First-principles data

As measured, LaPd3 (Pm-3m) has a volume of 18.89 Å³/atom (diffraction).
Q: What does r2SCAN meta-GGA give for L12 LaPd3 (space group Pm-3m)?
A: The volume is 18.5 Å^3/atom.

Task: estimate the phonons alone in r²SCAN, at 300 K result for ZrIn (space group P4/mmm).
Answer: r2SCAN electron mean free path at 300 K 8.8 nm

Task: estimate the HSE06 hybrid DFT result for Li2GeO3 (space group Cmc21).
Answer: net magnetization 0.00 Bohr magnetons per atom

Task: estimate the HSE06 hybrid DFT result for PbBAsO5 (space group P31).
Answer: enthalpy of formation -1.69 eV per atom